Simulation summary

gold sesquioxide (Au2O3) [Fdd2], substitutional chlorine on the oxygen site (Cl_O) (2-fold site), on 1 of 18 sublattice sites / optB86b-vdW / calculated widest gap in the density of states around EF 0.605 eV / calculated HOMO-LUMO energy gap ΔEHL 0.000 eV
SnSi5 [I-4m2], neutral interstitial fluorine atom (F_i), 30-atom host supercell / PW91 / calculated widest gap in the density of states around EF 0.255 eV / calculated HOMO-LUMO energy gap ΔEHL 0.000 eV
Y2TaNbO8 [C2], substitutional hafnium on the yttrium site (Hf_Y) (site 2 of 2), on 1 of 4 sublattice sites / DFT-PBE / calculated widest gap in the density of states around EF 3.200 eV / calculated HOMO-LUMO energy gap ΔEHL 0.122 eV
Li4PbSe2I2 [P4/mmm] / DFT-HSE06 / calculated widest gap in the density of states around EF 1.486 eV / calculated HOMO-LUMO energy gap ΔEHL 1.486 eV
GaAl2N3 [Cmc21] / HSE06@PBE / calculated widest gap in the density of states around EF 4.725 eV / calculated HOMO-LUMO energy gap ΔEHL 4.725 eV [experiment: GaAl2N3 (alloy, P63mc): band gap = 4.87 eV (film, optical transmittance and reflectance)]
montroydite (HgO) [Pnma], neutral Hg vacancy, 32-atom cell / DFT (LDA) / calculated widest gap in the density of states around EF 0.613 eV / calculated HOMO-LUMO energy gap ΔEHL 0.372 eV [experiment: undoped HgO (Pnma): band gap = 1.9 eV (powder)]
Mg2CdZnO4 [P4/mmm], neutral oxygen vacancy (V_O) (next to 4 Mg and 2 Zn), 32-atom host supercell / HSE06@PBE / calculated widest gap in the density of states around EF 2.068 eV / calculated HOMO-LUMO energy gap ΔEHL 2.068 eV
SnSi5C6 [P3m1], substitutional boron on the carbon site (B_C) (site 6 of 6), on 1 of 24 sublattice sites / DFT-HSE06 / calculated widest gap in the density of states around EF 1.547 eV / calculated HOMO-LUMO energy gap ΔEHL 0.000 eV
W3MoSe6Te2 [Pm] / DFT-PBEsol / calculated widest gap in the density of states around EF 0.731 eV / calculated HOMO-LUMO energy gap ΔEHL 0.731 eV
ordered Si0.5Ge2.5N4 [Cc], neutral antisite silicon on the germanium sublattice (Si_Ge) (site 1 of 5), 28-atom host supercell / DFT-PBE / calculated widest gap in the density of states around EF 2.821 eV / calculated HOMO-LUMO energy gap ΔEHL 2.821 eV
InGaAl2N4 [P-42m] / HSE03 / calculated widest gap in the density of states around EF 2.917 eV / calculated HOMO-LUMO energy gap ΔEHL 2.917 eV
Al3P2As [P3m1], Sb substituting for As, 1 in 4 / r2SCAN+D3(BJ)-ATM / calculated widest gap in the density of states around EF 1.245 eV / calculated HOMO-LUMO energy gap ΔEHL 1.245 eV
YAl3O6 [C2/m], neutral O vacancy (next to 4 Al), 30-atom cell / HSE06@PBE / calculated widest gap in the density of states around EF 4.038 eV / calculated HOMO-LUMO energy gap ΔEHL 4.038 eV
mercury(II) sulfide (HgS) [P63mc] / r2SCAN0+D4 / calculated widest gap in the density of states around EF 1.149 eV / calculated HOMO-LUMO energy gap ΔEHL 1.149 eV [experiment: HgS (hexagonal, P3121): band gap = 2.0 eV (300 K)]
wurtzite magnesium monoxide [P63mc] / DFT-HSE06 / calculated widest gap in the density of states around EF 5.175 eV / calculated HOMO-LUMO energy gap ΔEHL 5.175 eV [experiment: MgO (Fm-3m): band gap = 7.77 eV]
ordered Cd0.5Zn0.5Te [P-4m2], neutral tellurium vacancy (V_Te), 32-atom host supercell / DFT-HSE06 / calculated widest gap in the density of states around EF 2.234 eV / calculated HOMO-LUMO energy gap ΔEHL 2.234 eV
hafnium(IV) silicate (HfSiO4) [F-43m] / AM05 / calculated widest gap in the density of states around EF 5.371 eV / calculated HOMO-LUMO energy gap ΔEHL 5.371 eV [experiment: HfSiO4 (amorphous): band gap = 6.0 eV]
1T-stannic selenide, substitutional iodine on the selenium site (I_Se), on 1 of 18 sublattice sites / r2SCAN+D3(BJ) / calculated widest gap in the density of states around EF 0.924 eV / calculated HOMO-LUMO energy gap ΔEHL 0.000 eV [experiment: undoped SnSe2 (trigonal, P-3m1): band gap = 0.97 eV]
gallium monoselenide (GaSe), neutral antisite selenium on the gallium sublattice (Se_Ga) in a sheet, 36-atom host supercell / WC / calculated widest gap in the density of states around EF 0.842 eV / calculated HOMO-LUMO energy gap ΔEHL 0.000 eV
ordered GaSe0.5S0.5 [P-6m2] / r2SCAN+rVV10 / calculated widest gap in the density of states around EF 1.411 eV / calculated HOMO-LUMO energy gap ΔEHL 1.411 eV
yttrium oxytelluride (Y2O2Te) [I4/mmm], neutral tellurium vacancy (V_Te), 25-atom host supercell / DFT (LDA) / calculated widest gap in the density of states around EF 1.675 eV / calculated HOMO-LUMO energy gap ΔEHL 0.000 eV
HfSnS4 [P-3m1] / rev-vdW-DF2 / calculated widest gap in the density of states around EF 0.913 eV / calculated HOMO-LUMO energy gap ΔEHL 0.913 eV
wurtzite AlP [P63mc], Sn substituting for Al, 25% Sn / mBJ / calculated widest gap in the density of states around EF 1.427 eV / calculated HOMO-LUMO energy gap ΔEHL 0.000 eV [experiment: undoped AlP (zinc blende, F-43m): band gap = 2.43 eV (298 K)]
GaAlAsSb [Pmm2], neutral antisite arsenic on the gallium sublattice (As_Ga), 32-atom host supercell / DFT-PBE / calculated widest gap in the density of states around EF 0.211 eV / calculated HOMO-LUMO energy gap ΔEHL 0.211 eV
SnSi2Ge3 [Cm], substitutional antimony on the germanium site (Sb_Ge) (next to 2 Si and 2 Sn), +2.4% biaxial strain in the (001) plane, 1/15 doping / LAK / calculated widest gap in the density of states around EF 0.668 eV / calculated HOMO-LUMO energy gap ΔEHL 0.000 eV
LaYTa2O8 [P2], neutral tantalum interstitial (Ta_i), 24-atom host supercell / HSE06@PBE / calculated widest gap in the density of states around EF 3.256 eV / calculated HOMO-LUMO energy gap ΔEHL 0.870 eV / cell spin magnetic moment 0.999 Bohr magnetons / highest spin magnetic moment among all atomic sites 0.362 Bohr magnetons
CuPt-ordered InAlP2 [R3m], under -2.4% of biaxial strain in the (0001) plane ({111} on the underlying cubic axes) / MS2 / calculated widest gap in the density of states around EF 1.376 eV / calculated HOMO-LUMO energy gap ΔEHL 1.376 eV [experiment: Al0.5In0.5P (alloy, F-43m): smallest direct gap = 2.61 eV (film, 6e+17 carriers per cm³, p-type cladding layer in laser structure, photoreflectance)]
InGa2AlO6 [R3], neutral Ga vacancy (site 2 of 2), 40-atom cell / DFT-PBE / calculated widest gap in the density of states around EF 2.122 eV / calculated HOMO-LUMO energy gap ΔEHL 0.000 eV
KYF2I2 [R3m], S substituting for I (6-fold site), 1 in 8 / PBE+D3(BJ) (remark: doubtful: the moment doesn't fit the electron count, so bands are partly filled on this k-mesh) / calculated widest gap in the density of states around EF 1.103 eV / calculated HOMO-LUMO energy gap ΔEHL 0.000 eV
GaAl5N6 [Cm] / PW91 / calculated widest gap in the density of states around EF 3.700 eV / calculated HOMO-LUMO energy gap ΔEHL 3.700 eV
BaSi6N8 [Imm2] / HSE03 / calculated widest gap in the density of states around EF 4.204 eV / calculated HOMO-LUMO energy gap ΔEHL 4.204 eV
ordered Ge0.5Si2.5N4 [I-4] / DFT (LDA) / calculated widest gap in the density of states around EF 3.578 eV / calculated HOMO-LUMO energy gap ΔEHL 3.578 eV